Computed values

r2SCAN meta-GGA predicts that Ag2Mg2Ca (space group I4/mmm, tetragonal) (+1% (100) biaxial strain) has a volume per atom of 23.4 Å^3/atom.

r2SCAN meta-GGA predicts that zirconium orthosilicate (space group I4_1/amd, tetragonal) (+3% (110) biaxial strain) has a volume per atom of 11.2 Å^3/atom. Experiment gives unstrained ZrSiO4 (I41/amd) a volume of 10.90 Å³/atom (diffraction).

HSE06 hybrid DFT predicts that Ga6Sc2HfLa3 (space group Cmmm, orthorhombic) has a volume per atom of 22.4 Å^3/atom.

r2SCAN meta-GGA gives AlCu2Ta (space group P4/mmm, tetragonal) a volume per atom of 14.0 Å^3/atom.

SCAN0 gives Ga3CuAs2Se2 (space group P-4m2, tetragonal) (1.5 GPa) a volume per atom of 21.5 Å^3/atom.

PET-OMat-S (machine-learned potential) predicts that Hf2SrBa3S8 (space group C2, monoclinic) has a volume per atom of 31.1 Å^3/atom.

rigid-ion Morse (force field) gives SiGeO4 (space group Cc) (+0.8% biaxial strain in the (001) plane) (remark: doubtful) a volume per atom of 19.0 Å^3/atom.

BEEF-vdW gives AgPd (space group Fd-3m, cubic) a volume per atom of 17.0 Å^3/atom.